We ran PET-OMat-S (machine-learned potential) on strontium fluoride (space group No. 62) (shear strain of +1.2% between the [001] and [010] directions) and found that its E_strain is 0.034 meV per atom and its σ_shear is 0.061 GPa. We ran PBE on AsGa₃P₂ (space group No. 156) (remark: doubtful: it includes the strain energy of another functional's geometry) and found that its heat of formation is -0.4 eV/atom. We ran PBE on titanium digermanide (space group No. 71) and found that its V/N is 16 A^3/atom. When TiGe2 (Fddd) is measured, the volume is 15.97 Å³/atom (diffraction). When LiGaTe2 (space group R3m) is calculated with PET-OMat-S (machine-learned potential), the V/N is 31 A^3/atom. When LiO₁₃Ti₈ (space group No. 148) is calculated with CHGNet 0.3.0 (machine-learned potential), the V/N is 11 A^3/atom. When BaO₆Ru₂Sr (space group No. 123) (-4.5% (001) biaxial strain) is calculated with SevenNet-l3i5 (machine-learned potential), the V/N is 12 A^3/atom. We ran RPBE on Ti2MnCo (space group P4/mmm) and found that its V/N is 13 A^3/atom. We ran PBEsol on O₄SnZr (space group No. 65) (-1% (010) biaxial strain) and found that its E_strain is 4.690 meV per atom. We ran PBE on yttrium oxide (space group No. 60) and found that its density is 5.245 g cm⁻³, its mean nearest-neighbour distance is 2.242 angstrom, its lattice parameter along the a axis is 8.371 angstrom, its lattice constant b is 5.787 angstrom, its unit-cell parameter c is 5.903 angstrom and its Y-site bond length averaged over the 6 nearest neighbours is 2.307 angstrom. In the lab, Y2O3 (cubic, Ia-3) shows a density of 5.03 g/cm³ (theoretical density). When Cr2MoO9 (space group P4/mmm) is calculated with PBEsol, the V/N is 12 A^3/atom. When RbBiO2 (space group C2/c) is calculated with r²SCAN, the calculated lowest direct band-gap energy E_dir is 2.436 eV. We ran LDA on an atomically thin sheet of InS₃Sc (keeping the BiScS₃ lattice) and found that its EA is 6.0 eV. When BGaP₂ (space group No. 115) is calculated with PET-OMat-S (machine-learned potential), the V/N is 16 A^3/atom. We ran PBE on As₂Nb₃P₂Ta (space group No. 8) (remark: doubtful: it includes the strain energy of another functional's geometry) and found that its heat of formation is -0.8 eV/atom. When CN₂NbZr₂ (space group No. 107) is calculated with PET-OMat-S (machine-learned potential) (remark: without LO-TO splitting), the ω_max(Γ) is 581 cm^-1. When Ru3Co5 (space group Pmm2) (+3% biaxial strain in the (010) plane, other dimensions held) is calculated with PBE, the electronic DOS in a window of about ±0.2 eV centered on the Fermi energy is 1.628 states/eV per atom. We ran rev-vdW-DF2 on GeO₆SiW (space group No. 3) (-0.8% (010) biaxial strain) and found that its V/N is 17 A^3/atom. When Mo₂TaW (space group No. 10) (-2% (001) biaxial strain) is calculated with PET-OMAD-S (machine-learned potential), the V/N is 16 A^3/atom. When AlAs₃Ga₂ (space group No. 119) is calculated with PBE+D3(BJ), the calculated energy band gap is 0.8 eV. We ran PBE on rutile SnO2 (space group P42/mnm) and found that its minimum optical phonon frequency ω_min at the Γ point (imaginary modes negative) is 94.14 cm^-1. When ordered Mo₀.₅W₀.₅O₃ (space group No. 99) (under uniaxial strain of -3.6% in the [110] direction, other dimensions fixed) is calculated with GW (G0W0@PBE) (remark: doubtful: the cells may differ in a second way, such as a distortion that only some of them made, so their differences needn't come from the stated change), the calculated energy band gap is 1.1 eV. When CN₅Zr₆ (space group No. 12) is calculated with rSCAN, the electronic DOS in a window of about ±0.4 eV centered on the Fermi energy is 0.267 states/eV per atom. When HfO₆Sr₂Zr (space group No. 87) is calculated with MACE-MPA-0 (machine-learned potential), the V/N is 14 A^3/atom. When wurtzite ZnTe (space group P63mc) is calculated with PET-OMAD-S (machine-learned potential), the V/N is 28 A^3/atom. In experiments on it, the volume is 27.59 Å³/atom (diffraction). We ran PET-OMat-S (machine-learned potential) on zinc blende beryllium oxide (-0.8% (111) biaxial strain) and found that its V/N is 7 A^3/atom. Experiment gives unstrained BeO (P63mc) a volume of 6.90 Å³/atom (diffraction). When ordered Hf₀.₂₅Zr₀.₇₅O₂ (space group No. 111) is calculated with r²SCAN, the calculated energy band gap is 4.7 eV. When C (space group Fd-3m) is calculated with r²SCAN, the calculated energy band gap is 4.2 eV. As measured, C (Fd-3m) has a band gap of 5.47 eV (diamond II). When GaInSc₂Se₆ (space group No. 164) is calculated with r²SCAN, the V/N is 26 A^3/atom. When Br₆PbPt (space group No. 166) is calculated with SevenNet-l3i5 (machine-learned potential) (remark: doubtful: it relaxed to a cell whose proportions differ from the given one's by over 8%), the polycrystalline shear modulus in the Voigt-Reuss-Hill approximation is 5.75 GPa, the Young's modulus E in the Hill approximation is 15.32 GPa, the elastic constant C11 is 17.61 GPa, the elastic constant C12 is 8.96 GPa, the elastic constant C13 is 12.39 GPa and the elastic constant C33 is 50.08 GPa. When Sn5Si7 (space group P3m1) is calculated with optB88-vdW (remark: doubtful: it includes the strain energy of another functional's geometry), the heat of formation is 0.2 eV/atom. When Rb2MnSe2 (space group Ibam) is calculated with AM05, the maximum site-projected spin moment is 4.398 μ_B. When CsCl-type OsTi is calculated with PBE, the electronic DOS in a window of about ±0.2 eV centered on the Fermi energy is 0.192 states/eV per atom, the average electron speed at the Fermi level is 7.416 10⁵ m/s, the direction-averaged Drude plasma frequency is 4.383 eV and the (ρλ)_avg over directions is 19.72 10⁻¹⁶ Ω m².